Calculated properties

Compound & Space group & System & Theory & Remark & Result & expt. \\
\hline
BaPbSn₂O₆ & #123 & +1.2% shear strain between [100] and [001] & HSE06@PBE & - & calculated direct band gap 3.591 eV & - \\
ordered Hf₀.₅Zr₀.₅Si₀.₅Ge₀.₅ & #6 & -2% biaxial strain in the (001) plane & r2SCAN meta-GGA & - & longest center-to-vertex distance in the Zr coordination polyhedron 3.099 Å; out-of-plane strain normal to (001) 1.939 % & - \\
ordered Ba₀.₅Sr₀.₅RuO₃ & #38 & -0.75% biaxial strain in the (100) plane & DFT (PBE) & - & lattice parameter a 7.574 Å; length of lattice vector b 3.257 Å; cell length c 10.42 Å; theoretical density 6.755 g/cm³; nearest-neighbor distance averaged over all atoms 2.130 Å; shortest center-to-vertex distance in the O coordination polyhedron 1.958 Å & - \\
rhombohedral nickel sulphide & - & - & DFT (PBEsol) & - & volume per atom 13.2 Å^3/atom & volume = 14.02 Å³/atom (diffraction) \\
PbCdSeTe & #160 & - & PET-OMat-S (machine-learned potential) & - & elastic stiffness constant C44 15.86 GPa; Poisson's ratio ν_H in the Hill approximation 0.345; speed of sound (longitudinal, polycrystalline) 2.994 km s⁻¹; polycrystalline shear wave velocity 1.458 km s⁻¹; elastic Debye temperature θ_D 158.1 K & - \\
Zr3Mo3GaSn & R3 & at 12 GPa & RPBE & - & average DOS within approximately ±0.2 eV of the Fermi level 1.035 states/eV per atom & - \\
SrZn₂ & #227 & - & PET-MAD-S 1.6 (machine-learned potential) & - & volume per atom 22.5 Å^3/atom & SrZn2 (Imma): volume = 24.28 Å³/atom (diffraction) \\
ordered W₀.₅Mo₀.₅SeTe & #156 & +0.75% uniaxial strain along [11-20] & RPBE & doubtful & effective mass of electrons 0.57 mₑ & - \\
ordered In₀.₆Al₀.₂Ga₀.₂P & #8 & on the lattice of In3AlGaAs5 & PBE+D4 & - & calculated direct band gap 0.536 eV & - \\
Al2Cu & P-3m1 & +2.4% biaxial strain in the (0001) plane, other dimensions held & DFT (PBEsol) & - & average DOS within approximately ±0.2 eV of the Fermi level 0.247 states/eV per atom; mean magnitude of the group velocity on the Fermi surface 10.04 10⁵ m/s & - \\
SrPbTi₂O₆ & #63 & - & MACE-MPA-0 (machine-learned potential) & - & bulk modulus 175 GPa & - \\
rutile tin(IV) oxide & - & +1% biaxial strain in the (001) plane & DFT (PBE) & - & lattice parameter a 4.880 Å; cell length c 3.221 Å; theoretical density 6.524 g/cm³; nearest-neighbor distance averaged over all atoms 2.091 Å; shortest center-to-vertex distance in the O coordination polyhedron 2.091 Å; longest center-to-vertex distance in the O coordination polyhedron 2.117 Å & unstrained SnO2 (rutile, P42/mnm): a = 4.737, c = 3.186 Å (low temperature); unstrained SnO2 (tetragonal, P42/mnm): density = 6950 kg/m³ (293 K) \\
HfO2 & P42/nmc & +3% shear strain between [001] and [100] & PET-OMat-S (machine-learned potential) & - & E(ε) − E(0) 0.333 meV per atom; shear stress τ 0.305 GPa & - \\
ScGaO₃ & #161 & - & DFT (PBE) & - & volume per atom 11.0 Å^3/atom & - \\
TiNbCoAl₃ & #38 & - & SevenNet-0 (machine-learned potential) & doubtful: it relaxed to a cell whose proportions differ from the given one's by over 8%; without LO-TO splitting & maximum zone-center phonon frequency (no LO-TO splitting) 368 1/cm & - \\
TiSiC2 & P3m1 & at 9 GPa & DFT-LDA & - & effective mass of electrons 0.87 mₑ & - \\
SrSc₂NbO₆ & #155 & - & DFT (PBE) & - & calculated energy band gap 0.00 eV & - \\
PtNiGe2 & Pmc21 & +1.2% uniaxial strain along [010] & DFT (PBEsol) & - & average DOS within approximately ±0.2 eV of the Fermi level 0.289 states/eV per atom; E(ε) − E(0) 0.884 meV per atom; uniaxial stress (+ tensile, − compressive) 1.681 GPa & - \\
SnSrRu₂O₆ & #44 & - & SevenNet-0 (machine-learned potential) & - & volume per atom 12.6 Å^3/atom & - \\
rutile TiO2 & P42/mnm & +1% biaxial strain in the (001) plane, other dimensions held & r2SCAN meta-GGA & without LO-TO splitting & maximum zone-center phonon frequency (no LO-TO splitting) 787 1/cm & unstrained TiO2 (rutile, P42/mnm): highest zone-centre phonon = 826 cm⁻¹ (single crystal, B2g mode) \\
CsMnP₃O₉ & #188 & - & PBE+U & - & E_form -2.65 eV per atom & - \\
ordered In₀.₅Al₀.₅Sb & #115 & at 2 GPa & DFT (PBE) & - & volume per atom 32.0 Å^3/atom & - \\
Sc₂PCl₂I & - & nanosheet & HSEsol & - & calculated direct band gap 1.820 eV & - \\
ordered AlSe₀.₇₅S₀.₂₅ & #156 & - & DFT-LDA & - & calculated energy band gap 1.13 eV & - \\
Tl₂MnCoBr₆ & #164 & +2.25% biaxial strain in the (0001) plane & DFT (PBE) & - & out-of-plane strain normal to (0001) -0.090 % & - \\
Co₂SbAsS₂ & #4 & -1.6% biaxial strain in the (001) plane & DFT (PBE) & - & calculated energy band gap 0.49 eV & - \\
Y₂LuScO₆ & #187 & - & DFT-LDA & - & hole effective mass (harmonic mean over directions) 1.090 mₑ & - \\
Co3Zn2 & R-3m & spins alternating (11-20) planes & DFT (PBEsol) & - & average DOS within approximately ±0.4 eV of the Fermi level 1.482 states/eV per atom; highest spin moment of any atom 0.913 μB & - \\
Mg₄Zn₃O₇ & #166 & R-3m order with 29% unlike pairs & MACE-MPA-0 (machine-learned potential) & - & volume per atom 9.9 Å^3/atom & - \\
Bi2FeAlO6 & P4/mmm & - & LAK & - & average DOS within approximately ±0.2 eV of the Fermi level 0.076 states/eV per atom; spin polarization near the Fermi level -11.56 %; highest spin moment of any atom 4.069 μB & - \\
MoCoCu2 & Amm2 & +3% uniaxial strain along [100], other dimensions held & DFT (PBE) & - & average DOS within approximately ±0.2 eV of the Fermi level 0.852 states/eV per atom; spin polarization near the Fermi level -23.60 %; highest spin moment of any atom 0.630 μB; E(ε) − E(0) 10.08 meV per atom; uniaxial stress (+ tensile, − compressive) 8.534 GPa & - \\
elemental phosphorus & - & nanosheet & DFT-LDA & - & lattice parameter a 3.276 Å; length of lattice vector b 4.365 Å; nearest-neighbor distance averaged over all atoms 2.206 Å; vertical distance between the top and bottom atoms 2.116 Å & - \\